{"compound": "barium zinc fluoride (BaZnF4)", "space_group": "Cmc21", "method": "vdW-DF2", "energy of formation [eV per atom]": -3.40}
{"compound": "211 MAX phase Ta2AlC", "method": "revPBE", "energy of formation [eV per atom]": -0.52}
{"compound": "B31 rhodium germanide", "experiment": "formation enthalpy = -113.8 kJ/mol (direct synthesis calorimetry)", "method": "r²SCAN+D3", "energy of formation [eV per atom]": -0.58}
{"compound": "potassium magnesium carbonate (K2Mg(CO3)2)", "space_group": "R-3m", "method": "SCAN", "energy of formation [eV per atom]": -2.10}